First-principles data

* trigonal hafnium titanium vanadium telluride HfTiVTe6 (P3m1, no. 156), +1.6% biaxial strain in the (0001) plane, other dimensions held: HSE06+D3(BJ) (remark: doubtful: the cells may be in different spin or electronic states, so their differences needn't come from the stated change) magnetization M 0.12 μ_B/atom
* monoclinic Ba2SOCl2 (C2, no. 5), on the lattice of Ca2SOCl2: HSE06+D3 average nearest-neighbor distance 2.330 Å
* TiWS2Se2 (P-3m1), +1% biaxial strain in the (0001) plane, other dimensions held: HISS near-Fermi-level density of states (DOS, window half-width ≈ 0.4 eV) 0.174 states/eV per atom
* PbFI, sheet, +1% uniaxial strain in its plane, at right angles to a shortest lattice vector: DFT (LDA) IP 6.69 eV
* cubic Fe-Co-Pt compound FeCo4Pt (F-43m, no. 216): TM magnetization M 1.71 μ_B/atom
* Sr3V2O8 (R-3m), +2% biaxial strain in the (10-10) plane, other dimensions held: hybrid DFT (HSE06) theoretical smallest direct gap 5.499 eV, energy difference ΔE with respect to the unstrained lattice 6.806 meV per atom, half-trace of the in-plane stress tensor (compression negative) 3.905 GPa; vs experimental value: unstrained Sr3V2O8 (rhombohedral, R-3m): optical gap 3.85 eV (fundamental absorption boundary, optical absorption)
* MoAg4 (I4/m): vdW-DF2 near-Fermi-level density of states (DOS, window half-width ≈ 0.2 eV) 0.628 states/eV per atom, spin polarization near EF 16.53 %, largest local spin magnetic moment μ_spin 2.466 μB
* rhombohedral scandium titanium vanadium oxide ScTi2VO6 (R3, no. 146), R3 order with 25% unlike pairs: DFT (r2SCAN) magnetization M 0.40 μ_B/atom
* tetragonal Ti-Ir-In compound Ti2Ir2In (P4/mbm, no. 127): DFT (r2SCAN) mass density 11.91 g/cm^3, average nearest-neighbor distance 2.694 Å, lattice parameter along the a axis 7.477 Å, unit-cell edge length c 2.967 Å, avg. NN distance at the Ir site (11 neighbors) 2.773 Å
* orthorhombic Fe-Pt-Ni compound Fe5Pt4Ni (Pmmm, no. 47): MACE-MPA-0 (machine-learned potential) G_VRH 78.90 GPa, polycrystalline Young's modulus (Hill) 208.6 GPa, polycrystalline Poisson's ratio ν (Hill average) 0.322, longitudinal wave velocity of the polycrystalline aggregate 4.688 km/s, isotropic aggregate VS 2.404 km/s, θD^el 335.8 K
* rhombohedral LaInSeTe (R3m, no. 160): DFT (PBEsol) (remark: without LO-TO splitting) highest-frequency Γ mode without LO–TO splitting 148 cm-1
* KCrSe2 (R-3m): PBEsol+SOC magnetization M 0.75 μ_B/atom; vs experimental value: saturation moment per atom 0.6825 μB (in a saturating field, 2 K, vibrating-sample magnetometry)
* monoclinic C10H10F6IN2P (C2/m, no. 12), -1% biaxial strain in the (100) plane: CAM-B3LYP theoretical smallest direct gap 7.788 eV
* Mn2Cu9Sb (P4/mmm), at 3 GPa: DFT (PBEsol) mean atomic volume 12.5 Å3/atom
* hexagonal Ba2Zn2GeSn (P-6m2, no. 187), +1.5% uniaxial strain along [0001]: DFT (r2SCAN) lattice parameter along the a axis 4.548 Å, unit-cell edge length c 10.05 Å, mass density 5.502 g/cm^3, average nearest-neighbor distance 2.939 Å, distance from zinc to the closest atom in its first coordination shell 2.626 Å, maximum first-shell bond length around zinc 2.626 Å
* tetragonal iron lead tantalum oxide FePb2TaO6 (I4/m, no. 87): DFT (PBEsol) (remark: not the ground state) formation energy -1.79 eV per atom
* trigonal Ta2Sn3S6Se4 (P3m1, no. 156): rev-vdW-DF2 mean atomic volume 22.6 Å3/atom
* monoclinic cadmium mercury zinc telluride CdHgZn6Te8 (Cm, no. 8), -3% uniaxial strain along [010]: DFT (r2SCAN) harmonic mean of the directional hole effective masses 0.273 m_e, energy difference ΔE with respect to the unstrained lattice 5.286 meV per atom, applied uniaxial stress (σ > 0 for tension) -1.843 GPa
* anti-CdI2-type Ta2C: HSEsol (remark: doubtful) ⟨vF⟩ 4.889 10⁵ m/s
* monoclinic InB3N4 (Cm, no. 8): DFT (LDA) (remark: doubtful: the gap is so narrow that the bands may be inverted) conduction-band effective mass 0.24 m_e
* cubic Zn2SiSe4 (Fd-3m, no. 227): PET-OMat-S (machine-learned potential) G_VRH 22.28 GPa, polycrystalline Young's modulus (Hill) 59.61 GPa, elastic stiffness c11 74.79 GPa, elastic stiffness c12 54.46 GPa, elastic stiffness c44 37.39 GPa, polycrystalline Poisson's ratio ν (Hill average) 0.338
* K2PdO2 (Immm): BEEF-vdW theoretical smallest direct gap 1.438 eV
* cubic Fe (Fm-3m, no. 225), +1.2% shear strain between [001] and [110]: EAM (force field) energy difference ΔE with respect to the unstrained lattice 0.390 meV per atom, shear stress 0.887 GPa
* triclinic Rb2TeSeS4 (P1, no. 1), -1.2% uniaxial strain along [001]: DFT (PBEsol) conduction-band effective mass 0.88 m_e